First-principles data

Q: What does DFT-PBEsol give for rhombohedral CdHg2Zn2Se5 (R3m, No. 160)?
A: The ΔE_f is -0.43 eV atom⁻¹.

Task: estimate the DFT-HSE06 result for LiPd2Sn (Fm-3m).
Answer: density of states within about 0.2 eV of the Fermi energy 0.318 states/eV per atom and mean magnitude of the group velocity on the Fermi surface 10.83 10⁵ m/s

Q: What does MACE-MPA-0 (machine-learned potential) give for SnAuAgIn (I-4m2) (remark: without LO-TO splitting)?
A: The ω_max(Γ) is 115 1/cm.

Task: estimate the DFT-HSE06 result for Sr5Bi2O2 (P4/mmm).
Answer: calculated bandgap 1.19 eV

Q: What does DFT-PBEsol give for monoclinic Mg2V2O7 (C2/m, No. 12) (biaxially strained by -0.5% in the (100) plane)?
A: The static dielectric constant is 53.6.
In the lab, unstrained Mg2V2O7 (P-1) shows a static permittivity of 10.5 (polycrystal, microwave dielectric measurement).

Q: What does TASK give for tetragonal AlNbO4 (I-4m2, No. 119) (biaxially strained by +2% in the (001) plane)?
A: The calculated bandgap is 2.56 eV.

Task: estimate the MACE-MPA-0+D3(BJ) (machine-learned potential) result for monoclinic BaBi2O4 (C2/m, No. 12) (under 6 GPa pressure).
Answer: lowest zone-centre optic mode frequency (negative when imaginary) 44.04 1/cm

Task: estimate the r2SCAN+rVV10 result for VNiPt2 (P4/mmm).
Answer: ΔE_f -0.45 eV atom⁻¹

Task: estimate the r2SCAN+D3(BJ) result for trigonal Ti3Sn2S5Se5 (P3m1, No. 156) (in the Hf3Sn2S5Se5 lattice) (remark: without LO-TO splitting).
Answer: ω_max(Γ) 334 1/cm

Q: What does DFT-PBEsol give for D019 Mn3Ge (-1.5% uniaxial strain parallel to [0001]) (remark: without LO-TO splitting)?
A: The ω_max(Γ) is 324 1/cm.

Task: estimate the DFT-HSE06 result for monoclinic Li2GeSeTe (P2_1/m, No. 11).
Answer: calculated direct gap E_g,dir 1.786 eV

Task: estimate the DFT-r2SCAN result for InAl3N2P2 (P3m1).
Answer: density 3.588 g/cm³, ⟨d_NN⟩ 2.129 angstrom, lattice parameter a 3.592 angstrom, lattice parameter c 11.84 angstrom and average distance from the In site to its 4 nearest neighbors 2.184 angstrom

Task: estimate the DFT-PBEsol result for HfPbSi2CGe3 (Cm).
Answer: Debye temperature Θ_D from the average sound velocity 260.7 K

Task: estimate the r2SCAN+rVV10 result for AgYGaSn (Pmmm).
Answer: calculated bandgap 0.00 eV

Q: What does DFT-HSE06 give for trigonal LaY2NC2 (P-3m1, No. 164) (biaxially strained by +1% in the (0001) plane)?
A: The lowest zone-centre optic mode frequency (negative when imaginary) is 98.76 1/cm.

Q: What does DFT-HSE06 give for Si4C3Ge (Pmm2)?
A: The density of states within about 0.2 eV of the Fermi energy is 0.077 states/eV per atom.

Q: What does GW (G0W0 from r2SCAN) give for orthorhombic HgO?
A: The calculated direct gap E_g,dir is 3.077 eV.

Q: What does DFT-PBEsol give for Ti4ZnInN2 (P-6m2)?
A: The ΔE_f is -1.18 eV atom⁻¹.

Q: What does DFT (LDA) give for hexagonal MoSe3 (P6_322, No. 182)?
A: The atomic volume is 21.9 Å³/atom.

Task: estimate the PET-OMat-S (machine-learned potential) result for rhombohedral In5P4Sb (R3m, No. 160).
Answer: incompressibility 51 GPa

Q: What does DFT-PBEsol give for monoclinic In3GaN2As2 (Cm, No. 8) (biaxially strained by -0.5% in the (010) plane) (remark: without LO-TO splitting)?
A: The ω_max(Γ) is 539 1/cm.

Task: estimate the PET-OMat-S (machine-learned potential) result for monoclinic ZrVO4 (Pc, No. 7).
Answer: atomic volume 11.1 Å³/atom

Q: What does DFT-r2SCAN give for hexagonal MgSn5 (P-62m, No. 189) (+0.75% uniaxial strain parallel to [0001])?
A: The atomic volume is 26.0 Å³/atom.

Q: What does DFT-PBEsol give for orthorhombic BaAl2S2Se2 (Cccm, No. 66)?
A: The ΔE_f is -1.40 eV atom⁻¹.

Q: What does DFT-r2SCAN give for NaCaAlH6 (F-43m) (remark: without LO-TO splitting)?
A: The ω_max(Γ) is 1621 1/cm.

Task: estimate the MS2 result for orthorhombic BaTeBr (Immm, No. 71).
Answer: calculated direct gap E_g,dir 1.207 eV

Q: What does MACE-MPA-0 (machine-learned potential) give for orthorhombic MnAu2 (Immm, No. 71) (in the MnPt2 lattice)?
A: The lowest zone-centre optic mode frequency (negative when imaginary) is 97.97 1/cm.

Q: What does r2SCAN+D3(BJ) give for GaAlWO6 (P-31c)?
A: The harmonic mean of the directional hole effective masses is 1.305 m_0.

Task: estimate the DFT-r2SCAN result for monoclinic BiScS3 (P2_1/m, No. 11) (remark: doubtful: two programs disagree under PBEsol).
Answer: β angle of the conventional unit cell 97.11 deg

Task: estimate the DFT-r2SCAN result for monoclinic Mg4GeTe3S2 (Cm, No. 8) (in the Mg4GeSe3S2 lattice).
Answer: calculated bandgap 0.64 eV

Q: What does MACE-MPA-0 (machine-learned potential) give for hexagonal TiGaB (P-6m2, No. 187)?
A: The VRH shear modulus G is 110.2 GPa, the Hill-averaged Young's modulus is 265.9 GPa, the single-crystal elastic constant C11 is 404.1 GPa, the single-crystal elastic constant C12 is 168.3 GPa, the single-crystal elastic constant C13 is 78.30 GPa and the single-crystal elastic constant C33 is 138.2 GPa.

Q: What does PET-OMAD-S (machine-learned potential) give for orthorhombic MgPb4S5 (Immm, No. 71)?
A: The lowest zone-centre optic mode frequency (negative when imaginary) is -96.74 1/cm.